Calculated properties

| compound | space group | system | method | remark | result | measured |
|---|---|---|---|---|---|---|
| InGaAl2O6 | Cm | - | PBE+D4 | doubtful: it includes the strain energy of another functional's geometry | heat of formation -2.42 eV/atom | - |
| GeSc2Se2Te2 | I-4m2 | +1.6% biaxial strain in the (001) plane, other dimensions held | vdW-DF-cx | - | calculated Eg 0.19 eV | - |
| PbTiN2 | R-3m | at 4 GPa | PBE | - | volume change -2.415 % | - |
| orthorhombic NiFe | Fmmm | uniaxial strain ∥ [100]: -2% | EAM (force field) | - | volume 11.2 Å³ per atom | unstrained NiFe (P4/mmm): volume = 11.49 Å³/atom (diffraction) |
| rhombohedral Mn2PCl | R-3m | - | PBE | not the ground state | average DOS within approximately ±0.2 eV of the Fermi level 0.576 states/eV per atom; ⟨vF⟩ 2.762 10⁵ m/s; spin polarization around the Fermi energy -15.17 %; highest spin moment of any atom 2.820 μB | - |
| tetragonal KCuPbN2 | P-4m2 | - | PET-MAD-S 1.6 (machine-learned potential) | - | heat of formation 0.66 eV/atom | - |
| hexagonal AgLaO2 | P63/mmc | - | SevenNet-l3i5 (machine-learned potential) | - | volume 19.8 Å³ per atom | - |
| orthorhombic MgCdHg3Se5 | Imm2 | - | PET-OMat-S (machine-learned potential) | - | lowest zone-center optical phonon frequency (negative if imaginary) 22.71 cm-1 | - |
| monoclinic ScAl7N8 | Cm | - | LDA | doubtful: it includes the strain energy of another functional's geometry | heat of formation -1.78 eV/atom | - |
| trigonal GaAl5As6 | P3m1 | - | HSE06@PBE | - | calculated minimum direct energy gap 1.927 eV | - |
| high tridymite (SiO2) | - | - | PBE0@PBE | - | calculated minimum direct energy gap 7.841 eV | SiO2 (P42/mnm): optical gap = 8.75 eV (single crystal, 290 K, optical absorption threshold) |
| AgHF2 | R-3m | - | RPBE | - | conduction-band effective mass 0.61 m₀ | - |
| cubic Mg13Ni12Al4 | I-43m | - | PBE | - | volume 15.0 Å³ per atom | - |
| cubic Sn5Ge3 | P-43m | - | PBEsol | - | lattice parameter a 6.226 Å; density 5.584 g/cm3; average distance from each atom to its closest neighbor 2.683 Å | - |
| cubic SnTiO3 | Pm-3m | cell parameters taken from SnZrO3 | MACE-MPA-0 (machine-learned potential) | - | longitudinal wave velocity of the polycrystalline aggregate 5.290 km/s; shear sound speed (polycrystalline) 2.883 km/s; Debye characteristic temperature from elastic data 390.9 K | - |
| monoclinic Hf2ZrGeO8 | P2/m | -1.5% biaxial (001) strain at constant perpendicular cell length | HSE06@PBE | - | calculated minimum direct energy gap 4.607 eV | - |
| realgar (AsS) | - | [010]–[001] shear strain: +5.4% | PBE0@PBE | - | calculated minimum direct energy gap 3.204 eV | - |
| tetragonal TiWO5 | I4mm | - | r2SCAN | - | density 4.244 g/cm3; average distance from each atom to its closest neighbor 1.849 Å; lattice parameter a 5.144 Å; cell parameter along the c axis 9.217 Å; average Ti-site bond length (5 nearest neighbors) 1.887 Å | - |
| wurtzite GaAs | - | [11-20]–[1-100] shear strain: +2.25% | r2SCAN | - | average distance from each atom to its closest neighbor 2.443 Å; minimum first-shell coordination distance d_min of As 2.443 Å; maximum distance from As to its first-shell neighbors 2.463 Å | - |
| L12 TaIr3 | Pm-3m | - | SevenNet-0 (machine-learned potential) | - | volume 15.2 Å³ per atom | volume = 14.70 Å³/atom (diffraction) |
| InGa2SbAs2 | P3m1 | - | optB88-vdW | - | heat of formation -0.21 eV/atom | - |
| tetragonal Sr3Fe2O6 | I4/mmm | - | LDA | - | volume 12.6 Å³ per atom | - |
| tetragonal Ba2TiVO6 | P4/mmm | - | r2SCAN | - | heat of formation -3.22 eV/atom | - |
| In4SSe5 | - | sheet | PBE | - | hole effective mass (harmonic mean over directions) 0.447 m₀ | - |
| cubic MnSn3Te4 | Pm-3m | - | r2SCAN | doubtful: it includes the strain energy of another functional's geometry | heat of formation -0.29 eV/atom | - |
| monoclinic HgZnSeTe | P2 | biaxial ε∥ = -1.5%, (001) plane | PBEsol | - | lattice parameter a 7.215 Å; b 4.218 Å; cell parameter along the c axis 9.754 Å; density 7.930 g/cm3; average distance from each atom to its closest neighbor 2.545 Å; minimum first-shell coordination distance d_min of Zn 2.406 Å | - |
| CdSeMoO6 | - | sheet | PBEsol | - | ionization energy 8.46 eV | - |
| trigonal Li3LaPBi | P3m1 | - | GW (G0W0@PBE) | - | calculated minimum direct energy gap 1.298 eV | - |
| Ta4BC | I422 | +2.25% shear strain between [001] and [100] | r2SCAN | - | average DOS within approximately ±0.2 eV of the Fermi level 0.447 states/eV per atom; ΔE vs. the undeformed cell 3.347 meV/atom; tangential stress 3.674 GPa | - |
| Pd | - | biaxial ε∥ = -2%, (001) plane | PBEsol | - | density 12.29 g/cm3; average distance from each atom to its closest neighbor 2.685 Å; minimum first-shell coordination distance d_min of Pd 2.685 Å; maximum distance from Pd to its first-shell neighbors 2.754 Å; (001) out-of-plane strain 2.949 % | unstrained Pd (Fm-3m): density = 12.02 g/cm³ (wrought metal) |
| NdAlO3 perovskite | R-3c | - | HSEsol | - | magnetic moment 0.60 μB/atom | - |
| orthorhombic WMoTe4 | Pmmn | - | rVV10 | - | B0 40 GPa | - |